First-principles data

compound, symmetry, system, theory, calculated direct band gap [eV], experimental value
monoclinic BGa7N8, Pm, -, r2SCAN, 2.660, -
trigonal CdMg3O6Zn2, P3m1, -, PBE0@PBE, 3.201, -
triclinic BH8LiO7, P-1, -, HSE06@PBE, 6.377, -
rhombohedral ordered In0.5Ga0.5Se0.5Te0.5, R3m, -, HSE06@PBE, 0.861, -
tetragonal Ba8H2OP4, I4/mmm, -, HSE03, 1.072, -
tetragonal Cu2InS4Sc, I-4, -, PBE, 1.258, -
SnSSe, Cm, +2% uniaxial strain along [010], HSE06@PBE, 1.340, -
AsSbSc2Se3Te3, -, 2D slab, PBEsol, 1.081, -
cubic O6SnSr2Zr, Fm-3m, on the lattice of Ba2ZrSnO6, B3LYP, 5.910, -
K2RbSbCl6, Fm-3m, -, HSE06@PBE, 4.171, -
hexagonal LaCl3, P63/m, -2.4% biaxial strain in the (0001) plane, HSE06@PBE, 6.826, "unstrained LaCl3 (P63/m): optical gap 6.53 eV (10 K, luminescence excitation spectrum)"
monoclinic SSeZr, P2/m, -, r²SCAN+D3(BJ), 0.978, -
rhombohedral Al2O3, R3m, "+1.5% biaxial strain in the (0001) plane, other dimensions held", revTPSS, 3.806, "unstrained Al2O3 (α (sapphire), R-3c): band gap 8.8 eV"
LaNbSe4, I41/a, -3% biaxial strain in the (001) plane, HSE06@PBE, 1.792, -
monoclinic OsSSb, P21/c, +1.5% uniaxial strain along [100], HSE06@PBE, 1.969, "unstrained OsSSb (P21/c): band gap 1.2 eV (thermal gap, from data above 700 K, resistivity vs temperature)"
rhombohedral BrCsF6, R-3, "-2.25% uniaxial strain along [0001], other dimensions held", GW (G₀W₀@PBEsol), 7.054, -
orthorhombic AsGa3PSb, Imm2, -, PBEsol, 0.252, -
MgPbS2, Pmmn, -, GW (G₀W₀@PBE), 2.088, -
3C-CSi, F-43m, -, RPBE, 4.580, "smallest direct gap 6.0 eV (3C, 298 K)"
gamma-N4Si3, -, +0.8% biaxial strain in the (110) plane, r2SCAN, 3.864, "unstrained N4Si3 (γ, spinel, Fd-3m): band gap 5.05 eV"
orthorhombic ClTl, Cmcm, -, HSE06@PBE, 2.903, ClTl (Pm-3m): smallest direct gap 3.42 eV
trigonal As2O3, P-3m1, -, PBEsol, 1.677, "As2O3 (monoclinic, P21/c): band gap 4.0 eV"
MoSTe, -, 2D slab, PBE, 0.328, -
monoclinic Cu2InO4Sc, P2/m, -, revPBE, 1.198, -
monoclinic ordered Ba0.5Ca0.5Mg2P2, P2/m, +2% biaxial strain in the (100) plane, HSE06@PBE, 1.966, -
monoclinic ordered Mg0.5Cd0.25Zn0.25O, C2/m, +1% biaxial strain in the (100) plane, r2SCAN, 2.009, -
orthorhombic Ag2S, Cmcm, "+2.4% biaxial strain in the (100) plane, other dimensions held", PBE0, 2.527, "unstrained Ag2S (monoclinic, P21/c): band gap 1.0 eV"
monoclinic AlGa2In3N6, Cm, at 12 GPa, HSE06@PBE, 1.890, -
orthorhombic AuCl3CsCu, Ama2, +0.8% uniaxial strain along [100], WC, 1.232, -
rhombohedral ordered Mg0.5Cd0.5Sn0.5Ge0.5O3, R3, -1.5% biaxial strain in the (0001) plane, PBE0@PBE, 4.126, -
ferruccite (BF4Na), -, -, HSE06@PBE, 10.32, -
orthorhombic ordered Mg0.25Cd0.5Zn0.25Se, Amm2, -1.2% uniaxial strain along [100], HSE06@PBE, 1.939, -